Simulation summary

Crystal & Symmetry & Case & measured & Method & Remark & Electron effective mass [m_e] \\
\hline
rhombohedral CaCN$_{2}$ & R-3m & under an applied pressure of 8 GPa & - & GGA-PBEsol & - & 0.73 \\
NaNCO & R3m & +1% biaxial strain in the (0001) plane & - & GLLB-SC & - & 0.68 \\
cubic K$_{3}$Sb & - & - & - & MS2 & - & 0.16 \\
cubic BN & - & - & - & PBE+D3 & - & 0.39 \\
Ba2ClF3 & Pn-3m & - & - & LDA & - & 0.48 \\
rhombohedral ordered In$_{0.5}$Al$_{0.5}$N & R3m & - & - & GGA-PBE & - & 0.13 \\
trigonal ordered Ge$_{0.25}$Si$_{0.75}$ & P3m1 & ε = -1.5% along [0001], all other strain components zero & - & r²SCAN & - & 0.27 \\
orthorhombic B$_{3}$PN$_{2}$ & Imm2 & - & - & GFN1-xTB (tight binding) & - & 0.65 \\
antifluorite Rb$_{2}$Te & - & - & - & r²SCAN & - & 0.32 \\
chalcopyrite Ga$_{0.5}$Al$_{0.5}$P & - & - & - & GGA-PBEsol & doubtful & 0.34 \\
Li3As & Fm-3m & - & - & revPBE+D3(BJ)+SOC & - & 0.43 \\
tetragonal ordered In$_{0.5}$Al$_{0.5}$P & P-4m2 & - & - & r²SCAN & - & 0.32 \\
cubic TiSiO$_{4}$ & F-43m & - & - & r²SCAN & - & 3.84 \\
rock-salt CaSe & - & - & - & GGA-PBEsol & - & 0.37 \\
zinc-blende CdSe & - & - & CdSe (F-43m): electron mass = 0.119 m_e (film, doped, 10.5 nm, 4.2 K, cyclotron resonance) & TPSS & - & 0.07 \\
wurtzite BeTe & - & - & - & GGA-PBE & - & 0.25 \\
MgHgS2 & P-4m2 & -3% uniaxial strain along [001] & - & RPBE+SOC & - & 0.18 \\
tetragonal ordered In$_{0.5}$Sc$_{0.5}$N & P-4m2 & - & - & GGA-PBEsol & - & 0.27 \\
antifluorite Li2Te & Fm-3m & - & - & r²SCAN & - & 0.35 \\
rhombohedral GaScIn$_{2}$N$_{4}$ & R-3m & - & - & LDA & - & 0.29 \\
perovskite CsCdF3 & - & -1% equibiaxial strain in (001) & - & rSCAN & - & 0.42 \\
zinc-blende GaP & F-43m & -2.25% biaxial strain in the (001) plane, other dimensions held & unstrained GaP (F-43m): electron mass = 0.35 m_e (298 K) & PBE+D3(BJ) & - & 0.32 \\
rhombohedral GaBP$_{2}$ & R3m & - & - & PBE+D3(BJ) & - & 0.32 \\
fluorite CdF$_{2}$ & - & under an applied pressure of 10 GPa & CdF2 (Fm-3m) at ambient pressure: electron mass = 0.4 m_e & LDA & - & 0.38 \\
CaMg2As2 & P-3m1 & - & - & r²SCAN & - & 0.39 \\
tetragonal AlBP$_{2}$ & P-4m2 & under an applied pressure of 20 GPa & - & r²SCAN & - & 0.43 \\
monoclinic ordered CdTe$_{0.5}$S$_{0.5}$ & Cm & - & - & GGA-PBEsol & - & 0.07 \\
tetragonal Mg$_{2}$ZnO$_{3}$ & I4/mmm & +2.25% biaxial strain parallel to (001), zero out-of-plane strain & - & PBE+D3(BJ) & - & 0.28 \\
cubic ordered Mg$_{0.25}$Zn$_{0.75}$O & P-43m & - & - & GGA-PBEsol & - & 0.21 \\
tetragonal Rb$_{3}$TaO$_{8}$ & I-42m & - & - & PBEsol+U & - & 1.33 \\
trigonal CaMg$_{2}$Bi$_{2}$ & P-3m1 & under an applied pressure of 4 GPa & - & GLLB-SC & - & 0.31 \\
rock-salt BaTe & Fm-3m & - & - & PBE+D3(BJ) & - & 0.29 \\